1. orthorhombic Cu3 K3 S7 Th2 (No. 63): r2SCAN meta-GGA volume 23.7 Å³ per atom [measured: Cu3 K3 S7 Th2 (Pbcn): volume 23.32 Å³/atom (273 K, diffraction)]
2. trigonal Cl18 Cs1 Lu1 Nb6 (No. 163): r2SCAN meta-GGA volume 24.9 Å³ per atom [measured: volume 24.14 Å³/atom (diffraction)]
3. orthorhombic gold diantimonide (No. 58): r²SCAN+rVV10 volume 26.1 Å³ per atom [measured: AuSb2 (Fm-3m): volume 24.57 Å³/atom (diffraction)]
4. Sr2Cu3Zn5 (P-4m2): r2SCAN meta-GGA volume 19.0 Å³ per atom
5. monoclinic Ag1 F6 Sb1 Se2 (No. 15): r2SCAN meta-GGA volume 18.2 Å³ per atom [measured: volume 18.30 Å³/atom (173 K, diffraction)]
6. orthorhombic Cu1 Sc6 Zn5 (No. 65): r2SCAN meta-GGA volume 18.2 Å³ per atom
7. Ba3InRu2O9 (P-3m1): r2SCAN meta-GGA volume 13.5 Å³ per atom [measured: Ba3InRu2O9 (P63/mmc): volume 14.11 Å³/atom (diffraction)]
8. tetragonal Mn1 Rh4 Ru1 (No. 123): r2SCAN meta-GGA volume 13.6 Å³ per atom